Compound; Space group; Case; Method; Remark; Result; expt.
BaSrCdLaTe4; P2/m, monoclinic; -; PBEsol; -; average volume per atom 34.5 A^3/atom; -
Ba3ZnN2O; P4/mmm, tetragonal; -; MS-B86bl; -; CBM effective mass 0.56 m_0; -
CrVZrN3; P3m1, trigonal; (0001) in-plane biaxial strain of -0.75%; r2SCAN; doubtful; "orbital moment m_orb of the most strongly magnetic element -0.020 μB; strain-induced change in total energy 1.741 meV per atom; average in-plane stress (tensile positive) -3.784 GPa"; -
CoPt3; Pm-3m, cubic; [001] axis strained uniaxially by +1%; PBEsol; -; net magnetic moment μ 0.71 Bohr magnetons per atom; unstrained Co0.25Pt0.75 (Pm-3m): saturation moment per atom 0.61 μB
Ga5P2As2Sb; C2, monoclinic; -; PBEsol; -; ΔEf -0.29 eV per atom; -
Sc3ZrPd2; P4/mmm, tetragonal; -; HSE06; -; ΔEf -0.68 eV per atom; -
Ba8Cu3Au3Zn2; Fmm2, orthorhombic; Fmm2 configuration, 25% heteroatomic pairs; PBEsol; -; ΔEf -0.29 eV per atom; -
AlIn3Ga4N6Sb2; Pm, monoclinic; -; r2SCAN; -; "ρ_calc 6.209 g/cm3; avg. NN distance rNN 2.098 Å; lattice parameter a 5.853 Å; lattice parameter b 3.339 Å; lattice constant c 13.69 Å; β (conventional cell) 102.2 degrees"; -
In3Al3As5Sb; P3m1, trigonal; lattice parameters set to In3Al3P5Sb values; PBEsol; -; average DOS within approximately ±0.4 eV of the Fermi level 0.073 states/eV per atom; -
MgZnPbTiO6; R3, rhombohedral; -; HLE17; -; CBM effective mass 1.16 m_0; -
Nb3W; Immm, orthorhombic; -; PET-OMat-S (machine-learned potential); without LO-TO splitting; top zone-centre optical mode 227 cm⁻¹; -
Sc2PbZrO6; R3, rhombohedral; -; mBJ; doubtful; CBM effective mass 2.43 m_0; -